Calculated properties

crystal, space group, case, method, remark, result, lab value
Rb1 Te1 Tl1, Pnma, "neutral thallium-on-rubidium antisite defect (Tl_Rb), 24-atom cell", HSE06, -, calculated max. energy gap near E_F 1.704 eV; calculated energy gap between occupied and unoccupied states 1.704 eV, -
Br1 Ge2 P1, -, atomically thin sheet, PBEsol, -, calculated max. energy gap near E_F 1.130 eV; calculated energy gap between occupied and unoccupied states 1.130 eV, -
Hf3TiS4Se4, P3m1, -, PBEsol0, -, calculated max. energy gap near E_F 1.438 eV; calculated energy gap between occupied and unoccupied states 1.438 eV, -
chalcopyrite CuAlSe2, -, "neutral missing aluminum atom (v_Al), 32-atom cell", PBEsol, -, calculated max. energy gap near E_F 1.094 eV; calculated energy gap between occupied and unoccupied states 0.000 eV, undoped CuAlSe2 (I-42d): band gap 2.67 eV (direct)
LiAuO, Cmme, -, HSE06@PBE, -, calculated max. energy gap near E_F 1.734 eV; calculated energy gap between occupied and unoccupied states 1.734 eV, -
Be4 S1 Se3, P-43m, "bismuth atom occupying a sulfur lattice site (Bi_S), 1 in 4", PBEsol, -, calculated max. energy gap near E_F 1.649 eV; calculated energy gap between occupied and unoccupied states 0.000 eV, -
Co1 O3 Zn1, R-3, "gallium atom occupying a zinc lattice site (Ga_Zn), 1 in 8", PBE, -, calculated max. energy gap near E_F 0.469 eV; calculated energy gap between occupied and unoccupied states 0.000 eV, -
MgCd2Hg3S6, Cm, "neutral Hg vacancy (site 1 of 2), 36-atom cell", AM05, -, calculated max. energy gap near E_F 0.743 eV; calculated energy gap between occupied and unoccupied states 0.000 eV, -
Al1 Ga2 P3, I-4m2, -, PBE0@PBE, -, calculated max. energy gap near E_F 2.897 eV; calculated energy gap between occupied and unoccupied states 2.897 eV, -
Al1 As4 Ga3, Pmm2, "neutral missing arsenic atom (v_As) (next to 4 Ga), 32-atom cell", RPBE, -, calculated max. energy gap near E_F 0.602 eV; calculated energy gap between occupied and unoccupied states 0.000 eV, "Ga0.75Al0.25As (alloy, F-43m): band gap 1.81 eV (film, 300 K, direct, reflectivity)"
GeSi5N8, I-4, "neutral Ge-on-Si antisite (site 1 of 2), 28-atom cell", HSE06@PBE, -, calculated max. energy gap near E_F 5.054 eV; calculated energy gap between occupied and unoccupied states 5.054 eV, -
stannite Cu2HgSnSe4, I-42m, -, HSE06, -, calculated max. energy gap near E_F 0.316 eV; calculated energy gap between occupied and unoccupied states 0.316 eV, "band gap 0.17 eV (stannite, 300 K, direct)"
Ge1 O8 Si3, Cmmm, "nitrogen atom occupying an oxygen lattice site (N_O) (site 3 of 3), 1 in 32", HSE06, -, calculated max. energy gap near E_F 3.150 eV; calculated energy gap between occupied and unoccupied states 2.788 eV; net spin magnetic moment per cell 1 μB; largest on-site spin moment 0.613 μB, -
Pt1 Se2, -, "neutral missing selenium atom (v_Se) in a sheet, 36-atom cell", optB88-vdW, -, calculated max. energy gap near E_F 0.696 eV; calculated energy gap between occupied and unoccupied states 0.696 eV, -
Ba2ZrTiO6, P4mm, "neutral H interstitial, 30-atom cell", PBE, -, calculated max. energy gap near E_F 2.384 eV; calculated energy gap between occupied and unoccupied states 0.000 eV, "undoped Ba2ZrTiO6 (alloy, Pm-3m): band gap 3.3 eV (diffuse reflectance)"
tetradymite-type Sb2SeTe2, R-3m, -, PBE0, "doubtful: the step to a band edge, which was taken from another method's bands, may not hold here", calculated max. energy gap near E_F 0.862 eV; calculated energy gap between occupied and unoccupied states 0.862 eV, "band gap 0.34 eV (296 K, optical transmission)"
Br1 Cl1 Li6 O2, P4/mmm, -, r2SCAN+D3(BJ), -, calculated max. energy gap near E_F 5.322 eV; calculated energy gap between occupied and unoccupied states 5.322 eV, -
Ge1 N4 Si2, Pm, -, PBE+D3, -, calculated max. energy gap near E_F 3.521 eV; calculated energy gap between occupied and unoccupied states 3.521 eV, -
AlBN2, P3m1, "neutral H interstitial, 36-atom cell", PBEsol, -, calculated max. energy gap near E_F 2.339 eV; calculated energy gap between occupied and unoccupied states 0.000 eV, -
Al1 In3 N6 Sc2, Pm, -, PBE0, -, calculated max. energy gap near E_F 3.537 eV; calculated energy gap between occupied and unoccupied states 3.537 eV, -
rosiaite-type SrSb2O6, -, "neutral antimony self-interstitial (Sb_i), 27-atom cell", HSE06, -, calculated max. energy gap near E_F 2.143 eV; calculated energy gap between occupied and unoccupied states 0.028 eV; net spin magnetic moment per cell 0.986 μB; largest on-site spin moment 0.078 μB, "undoped SrSb2O6 (P-31m): band gap 5.0 eV (powder, optical)"
Al1 Ga1 N2, Cm, -, HSE06@PBE, -, calculated max. energy gap near E_F 4.294 eV; calculated energy gap between occupied and unoccupied states 4.294 eV, -
zircon-type BTaO4, -, "cadmium atom occupying a boron lattice site (Cd_B), 1 in 6", LDA, -, calculated max. energy gap near E_F 2.946 eV; calculated energy gap between occupied and unoccupied states 0.000 eV, -
Cd2 S1 Se1, P-4m2, -, PBEsol, -, calculated max. energy gap near E_F 0.594 eV; calculated energy gap between occupied and unoccupied states 0.594 eV, -
Al1 In1 P2, P3m1, "neutral missing indium atom (v_In) (site 1 of 2), 32-atom cell", r2SCAN, -, calculated max. energy gap near E_F 1.327 eV; calculated energy gap between occupied and unoccupied states 0.000 eV, "Al0.5In0.5P (alloy, F-43m): smallest direct gap 2.69 eV (film, 5 K)"
GeSi4C5, P3m1, "neutral Ge-on-Si antisite (site 4 of 4), 40-atom cell", HSE06@PBE, -, calculated max. energy gap near E_F 2.586 eV; calculated energy gap between occupied and unoccupied states 2.586 eV, -
marcasite FeS2, Pnnm, "arsenic atom occupying a sulfur lattice site (As_S), 1 in 16", PBE, "doubtful: the moment doesn't fit the electron count, so bands are partly filled on this k-mesh", calculated max. energy gap near E_F 0.629 eV; calculated energy gap between occupied and unoccupied states 0.000 eV, -
alpha-V2O5, Pmmn, "tin atom occupying a vanadium lattice site (Sn_V), 25% Sn", HSE06, -, calculated max. energy gap near E_F 1.796 eV; calculated energy gap between occupied and unoccupied states 0.000 eV; net spin magnetic moment per cell 1 μB; largest on-site spin moment 0.695 μB, undoped V2O5 (Pmmn): band gap 2.23 eV
cubic BaZrO3, -, -, AM05, -, calculated max. energy gap near E_F 3.140 eV; calculated energy gap between occupied and unoccupied states 3.140 eV, band gap 5.3 eV (cubic perovskite)
Sb4Se3Te3, -, "S substituting for Te (site 3 of 3) in a sheet, 1 in 6", r2SCAN, -, calculated max. energy gap near E_F 0.643 eV; calculated energy gap between occupied and unoccupied states 0.643 eV, -
In1 S6 Sb3, Cm, "neutral missing sulfur atom (v_S) (site 2 of 6), 30-atom cell", HSE06@PBE, "doubtful: the step to a band edge, which was taken from another method's bands, may not hold here", calculated max. energy gap near E_F 0.233 eV; calculated energy gap between occupied and unoccupied states 0.233 eV, -
Al2 Li1 Na1 Se4, C222_1, -, LDA, -, calculated max. energy gap near E_F 2.395 eV; calculated energy gap between occupied and unoccupied states 2.395 eV, -